First-principles data

| Crystal | Space group | System | experimental value | Theory | Remark | Result |
|---|---|---|---|---|---|---|
| GePb<sub>2</sub>SSn<sub>2</sub>Te<sub>4</sub> | Imm2 | (001) in-plane biaxial strain of +0.5% | - | r2SCAN | doubtful | m<sub>e</sub>* 0.18 m0 |
| CuPt<sub>5</sub> | Cmmm | in the Pt<sub>5</sub>Au lattice | - | PBEsol | - | reflectivity at 589 nm 71.34 %; refractive index at a wavelength of 589 nm 1.962; k (589 nm) 4.314; refractive index at a wavelength of 193 nm 1.616; k (193 nm) 1.520 |
| A15 IrV<sub>3</sub> | Pm-3n | (110) in-plane biaxial strain of -1.2% | unstrained IrV3 (Pm-3n): volume 13.70 Å³/atom (diffraction) | MACE-MPA-0 (machine-learned potential) | - | V/N 13.2 A^3/atom |
| MnPPd | P-62m | all spins aligned parallel | - | HSE12s | - | DOS near E<sub>F</sub> (about ±0.2 eV) 0.185 states/eV per atom; near-E<sub>F</sub> spin polarization 76.97 %; highest spin magnetic moment among all atomic sites 4.149 μ_B |
| C8H6BrN | P-1 | - | - | r2SCAN+D3(BJ) | doubtful | m<sub>h</sub>* (harmonic average over directions) 3.353 m0 |
| PdSi<sub>2</sub>V<sub>2</sub> | P4/mbm | - | - | PBEsol | - | DOS near E<sub>F</sub> (about ±0.2 eV) 0.836 states/eV per atom |
| Al<sub>2</sub>CaTe<sub>4</sub> | P-42m | - | - | r2SCAN+rVV10 | - | m<sub>e</sub>* 0.23 m0 |
| BiIn | P4/nmm | (100) in-plane biaxial strain of +3% | - | PBEsol | doubtful | mean Fermi velocity ⟨v<sub>F</sub>⟩ 6.659 10⁵ m/s; strain energy E<sub>s</sub> 8.713 meV/atom |
| Ge<sub>3</sub>Pb<sub>6</sub>Si<sub>5</sub> | R3m | in the Sn<sub>6</sub>Ge<sub>3</sub>Si<sub>5</sub> lattice | - | PBEsol | - | computed energy band gap 0.00 eV |
| HfZr3Se6Te2 | P3m1 | at 4.5 GPa | - | r2SCAN+D3(BJ) | - | a 3.733 Å; length of lattice vector c 23.99 Å; density 6.777 g cm⁻³; average nearest-neighbour interatomic distance 2.685 Å; minimum distance from Zr to its nearest neighbors 2.637 Å; distance from Zr to its farthest first-shell neighbor 2.867 Å |
| FeIn<sub>2</sub>Yb | Cmcm | - | - | MACE-MPA-0 (machine-learned potential) | - | Voigt–Reuss–Hill shear modulus 26.59 GPa; E<sub>Hill</sub> 68.56 GPa; polycrystalline Poisson's ratio ν (Hill average) 0.289; polycrystalline P-wave velocity 3.286 km/s; v<sub>t</sub> (polycrystal) 1.790 km/s; elastic Debye temperature θ<sub>D</sub> 209.2 K |
| TlV<sub>5</sub> | Cmmm | - | - | LDA | - | V/N 14.0 A^3/atom |
| Co<sub>7</sub>Pt<sub>2</sub>Y<sub>3</sub> | R-3m | - | - | HSE06 | - | V/N 16.6 A^3/atom |
| La<sub>2</sub>NiSb | Pnma | uniaxially strained by -1% along [001] | - | PBEsol+DMFT | - | largest persistent d-electron local moment in the paramagnet 0.062 μ_B; maximum instantaneous local moment of a d shell 1.024 μ_B; mass enhancement factor 1.090 |
| AgGa<sub>2</sub>LiSe<sub>4</sub> | I-4 | - | - | r2SCAN | - | m<sub>h</sub>* (harmonic average over directions) 0.481 m0; Voigt–Reuss–Hill shear modulus 19.05 GPa; E<sub>Hill</sub> 50.38 GPa; second-order elastic constant C<sub>11</sub> 65.30 GPa; second-order elastic constant C<sub>12</sub> 35.97 GPa |
| C<sub>17</sub>H<sub>15</sub>NO<sub>4</sub> | P1 | at 4.5 gigapascals | C17H15NO4 (P1) at ambient pressure: volume 10.02 Å³/atom (293 K, diffraction) | rVV10 | doubtful: the cell isn't fully relaxed | V/N 7.9 A^3/atom |
| Cu<sub>8</sub>Zr | I4/mmm | - | - | EAM (force field) | - | bulk modulus 107 GPa |
| Pb<sub>8</sub>Si<sub>3</sub>Sn | P3m1 | - | - | PBEsol | - | computed energy band gap 0.00 eV |
| CrSb<sub>2</sub>Zr<sub>6</sub> | P-62m | uniaxially strained by -1% along [1-100] | - | HSE06 | - | computed energy band gap 0.00 eV |
| Au<sub>2</sub>BiK<sub>4</sub>P | Amm2 | - | - | PET-OMAD-S (machine-learned potential) | - | V/N 31.3 A^3/atom |
| Br<sub>2</sub>MoO | C2/m | +3.6% biaxial strain in (100), no Poisson relaxation | - | PBEsol+DMFT | - | largest persistent d-electron local moment in the paramagnet 0.329 μ_B; maximum instantaneous local moment of a d shell 1.745 μ_B; mass enhancement factor 1.349 |
| In<sub>2</sub>Ir<sub>2</sub>MgNiZr<sub>3</sub> | Amm2 | - | - | PBEsol | - | bulk modulus 145 GPa |
| As<sub>2</sub>Zn | Pna2<sub>1</sub> | - | As2Zn (P21/c): volume 23.29 Å³/atom (diffraction) | MACE-MPA-0 (machine-learned potential) | - | V/N 24.1 A^3/atom |
| CrHf<sub>2</sub>MnZr<sub>2</sub> | Cmcm | - | - | PBEsol | - | V/N 18.0 A^3/atom |